DFT results

With DFT-PBE, we obtain for beta-Ag<sub>2</sub>HgI<sub>4</sub> a volume of 40 Å³ per atom. As measured, Ag2HgI4 (I-4) has a volume of 36.01 Å³/atom (diffraction). With DFT-r2SCAN, we obtain for VW<sub>4</sub>GaB<sub>2</sub> (I4/mcm) a volume of 12 Å³ per atom. Calculations on TlLaTiO4 (P4/nmm) with DFT-r2SCAN yield a volume of 16 Å³ per atom. Calculations on TbNbO<sub>4</sub> (Imm2) with DFT-r2SCAN yield a volume of 22 Å³ per atom. As measured, TbNbO4 (C2/c) has a volume of 12.99 Å³/atom (296 K, diffraction). With DFT-r2SCAN, we obtain for CsTlHfO<sub>3</sub> (C2/m) a volume of 22 Å³ per atom. Calculations on Sr<sub>2</sub>CrMoO<sub>6</sub> (I4/m) with r2SCAN+U+rVV10 yield a volume of 12 Å³ per atom. With DFT-r2SCAN, we obtain for Lu<sub>2</sub>Y<sub>2</sub>AgAu<sub>3</sub> (I-4m2) a volume of 22 Å³ per atom. With r2SCAN+U, we obtain for CdCoF<sub>6</sub> (R-3) a volume of 12 Å³ per atom. With r2SCAN+D3, we obtain for Rb<sub>2</sub>CuAuCl<sub>6</sub> (I4/mmm) a volume of 26 Å³ per atom. With optB86b-vdW, we obtain for PbBiO2F (P4/nmm) a volume of 17 Å³ per atom. Calculations on HfPdSi (Pnma) with DFT-PBE yield a volume of 16 Å³ per atom. In the lab, it shows a volume of 16.05 Å³/atom (diffraction). With DFT-r2SCAN, we obtain for LuPdAl (Pnma) a volume of 19 Å³ per atom. Calculations on MnSO<sub>4</sub>·H<sub>2</sub>O (C2/c) with r2SCAN+U+rVV10 yield a volume of 10 Å³ per atom. As measured, MnSO4·H2O (C2/c) has a volume of 10.59 Å³/atom (diffraction). Calculations on NaCa2P (P63/mmc) with r2SCAN+rVV10 yield a volume of 29 Å³ per atom. With r2SCAN+rVV10, we obtain for PbHgIn<sub>2</sub>Te<sub>4</sub> (I222) a volume of 31 Å³ per atom. Calculations on U<sub>4</sub>Ir<sub>7</sub>Be<sub>6</sub> (Im-3m) with DFT-r2SCAN yield a volume of 15 Å³ per atom. Calculations on NaLa<sub>3</sub>I<sub>4</sub> (P6<sub>3</sub>mc) with r2SCAN+rVV10 yield a volume of 33 Å³ per atom. With r2SCAN+rVV10, we obtain for Sr<sub>3</sub>PF<sub>3</sub> (Pm-3m) a volume of 25 Å³ per atom. Calculations on Co3Ga2Sn (Cmmm) with DFT-r2SCAN yield a volume of 15 Å³ per atom. With r2SCAN+rVV10, we obtain for Sb<sub>2</sub>O<sub>3</sub> (Ama2) a volume of 18 Å³ per atom. When Sb2O3 (Fd-3m) is measured, the volume is 17.34 Å³/atom (diffraction). Calculations on Cd<sub>3</sub>MnSe<sub>4</sub> (Pmn2<sub>1</sub>) with DFT-r2SCAN yield a volume of 28 Å³ per atom. With r2SCAN+rVV10, we obtain for KBrF (I4/mmm) a volume of 23 Å³ per atom. Calculations on Cs2ThI3Cl3 (P31m) with DFT-r2SCAN yield a volume of 45 Å³ per atom. With DFT-r2SCAN, we obtain for GdCd<sub>3</sub> (P6<sub>3</sub>/mmc) a volume of 24 Å³ per atom. With DFT-r2SCAN, we obtain for MnAlSb2O6 (P1) a volume of 15 Å³ per atom. With r2SCAN+rVV10, we obtain for tetragonal BaNi<sub>2</sub>P<sub>4</sub> a volume of 17 Å³ per atom. Calculations on Ti<sub>3</sub>Ir (Cccm) (ISPIN = 1) with DFT-PBE yield a volume of 16 Å³ per atom. In experiments on Ti3Ir (Pm-3n), the volume is 15.64 Å³/atom (diffraction). With r2SCAN+rVV10, we obtain for Cs<sub>2</sub>NiSnBr<sub>6</sub> (Fm-3m) a volume of 32 Å³ per atom. With DFT-r2SCAN, we obtain for Be(BF<sub>4</sub>)F (P2<sub>1</sub>2<sub>1</sub>2<sub>1</sub>) a volume of 11 Å³ per atom. Calculations on Mg<sub>5</sub>CdSb<sub>4</sub> (P3m1) with DFT-HSE06 yield a volume of 26 Å³ per atom. Calculations on CaOsBH (P4/nmm) with DFT-r2SCAN yield a volume of 15 Å³ per atom. With DFT-r2SCAN, we obtain for ScRhZn<sub>2</sub> (Fm-3m) a volume of 15 Å³ per atom.